Compound; Space group; Theory; Remark; Result; observed
Lu2Se; No. 194; r2SCAN; -; "largest atomic moment 0.20 μB; magnetisation 0.19 T; size of the spin polarisation at Fermi level 53 %; lead of parallel spins over the best other order 6 meV per magnetic atom"; -
TbCr2Si2C; P4/mmm; r2SCAN; 4f moments left out; "largest atomic moment 1.36 μB; magnetisation 0.00 T; size of the spin polarisation at Fermi level 0.00 %; lead of parallel spins over the best other order -17 meV per magnetic atom"; -
ScZr2In; P4/mmm; r2SCAN; -; "largest atomic moment 0.40 μB; magnetisation 0.00 T; size of the spin polarisation at Fermi level 0.00 %; lead of parallel spins over the best other order -10 meV per magnetic atom"; -
Ti3Sn; Pm-3m; r2SCAN; -; "largest atomic moment 1.07 μB; magnetisation 0.63 T; size of the spin polarisation at Fermi level 54 %; lead of parallel spins over the best other order 15 meV per magnetic atom"; -
Sc4Pb2O; No. 139; PBEsol; the magnetic order is undecided; "largest atomic moment 0.07 μB; magnetisation 0.04 T; size of the spin polarisation at Fermi level 2 %; lead of parallel spins over the best other order 0.0 meV per magnetic atom"; -
ScFeGe; No. 189; r2SCAN; -; "largest atomic moment 2.79 μB; magnetisation 0.00 T; size of the spin polarisation at Fermi level 0.00 %; lead of parallel spins over the best other order -9 meV per magnetic atom"; ordered moment 0.53 μB (hexagonal Fe2P-type, single crystal, for Fe, 4 K, single-crystal neutron diffraction)
ScTi2Ga4; No. 139; r2SCAN; -; "largest atomic moment 0.66 μB; magnetisation 0.00 T; size of the spin polarisation at Fermi level 0.00 %; lead of parallel spins over the best other order -11 meV per magnetic atom"; -
Sc2Sn; Pnma; r2SCAN; the magnetic order is undecided; "largest atomic moment 0.07 μB; magnetisation 0.02 T; size of the spin polarisation at Fermi level 39 %; lead of parallel spins over the best other order 0.0 meV per magnetic atom"; -
SrTi2Sb2O; No. 123; r2SCAN; -; "largest atomic moment 0.47 μB; magnetisation 0.00 T; size of the spin polarisation at Fermi level 0.00 %; lead of parallel spins over the best other order -26 meV per magnetic atom"; -
Nb3GaC; Pm-3m; r2SCAN; -; "largest atomic moment 0.19 μB; magnetisation 0.20 T; size of the spin polarisation at Fermi level 11 %; lead of parallel spins over the best other order 12 meV per magnetic atom"; -
CaFeAl4; No. 51; r2SCAN; -; "largest atomic moment 1.57 μB; magnetisation 0.00 T; size of the spin polarisation at Fermi level 0.00 %; lead of parallel spins over the best other order -12 meV per magnetic atom"; -
Y6Cu2In; No. 71; r2SCAN; -; "largest atomic moment 0.04 μB; magnetisation 0.02 T; size of the spin polarisation at Fermi level 19 %"; -
TiMnFe4; No. 156; r2SCAN; -; "largest atomic moment 3.37 μB; magnetisation 1.80 T; size of the spin polarisation at Fermi level 55 %; lead of parallel spins over the best other order 74 meV per magnetic atom"; -
Fe2TiGa; No. 225; r2SCAN; -; "largest atomic moment 2.56 μB; magnetisation 0.811 T; size of the spin polarisation at Fermi level 67 %"; -
La5Os2O12; No. 12; r2SCAN; -; "largest atomic moment 0.69 μB; magnetisation 0.00 T; lead of parallel spins over the best other order -36 meV per magnetic atom"; -
FeGe; No. 123; r2SCAN; -; "largest atomic moment 1.90 μB; magnetisation 0.00 T; size of the spin polarisation at Fermi level 0.00 %; lead of parallel spins over the best other order -180 meV per magnetic atom"; "FeGe (B20, P213): saturation moment per atom 0.5 μB (bulk, field-saturated helimagnet); FeGe (hexagonal, P6/mmm): ordered moment 1.7 μB (for Fe, neutron diffraction)"
La3Pb; No. 221; r2SCAN; the magnetic order is undecided; "largest atomic moment 0.24 μB; magnetisation 0.10 T; size of the spin polarisation at Fermi level 15 %; lead of parallel spins over the best other order 3 meV per magnetic atom"; -
B2 FeCo; -; r2SCAN; -; "largest atomic moment 3.09 μB; magnetisation 2.46 T; size of the spin polarisation at Fermi level 18 %; lead of parallel spins over the best other order 339 meV per magnetic atom"; ordered moment 2.9 μB (for Fe), saturation magnetisation 2.433 T (wairauite)
Ca3Hg; No. 62; r2SCAN; the magnetic order is undecided; "largest atomic moment 0.11 μB; magnetisation 0.00 T; size of the spin polarisation at Fermi level 52 %"; -
Sc5Co2In4; No. 55; r2SCAN; -; "largest atomic moment 1.03 μB; magnetisation 0.00 T; size of the spin polarisation at Fermi level 0.00 %; lead of parallel spins over the best other order -10 meV per magnetic atom"; -
Ti6ZnIn; No. 200; r2SCAN; -; "largest atomic moment 0.50 μB; magnetisation 0.00 T; size of the spin polarisation at Fermi level 0.00 %; lead of parallel spins over the best other order -9 meV per magnetic atom"; -
tetragonal spinel MgMn2O4; -; r2SCAN+rVV10; -; "largest atomic moment 3.23 μB; magnetisation 0.00 T; lead of parallel spins over the best other order -73 meV per magnetic atom"; MgMn2O4 (phase not stated): saturation moment per atom 0.029 μB (4.2 K, approximate)
MnGa2; No. 123; r2SCAN; -; "largest atomic moment 2.53 μB; magnetisation 0.00 T; size of the spin polarisation at Fermi level 0.00 %; lead of parallel spins over the best other order -30 meV per magnetic atom"; -
Co; Fm-3m; r2SCAN; -; "largest atomic moment 1.95 μB; magnetisation 1.98 T; size of the spin polarisation at Fermi level 59 %; lead of parallel spins over the best other order 267 meV per magnetic atom"; "saturation magnetisation 1.759 T (γ); Co (cubic close-packed (fcc), nanocrystalline, Fm-3m): ordered moment 1.8 μB (film, 21.6 nm, for Co, 300 K, SQUID magnetometry)"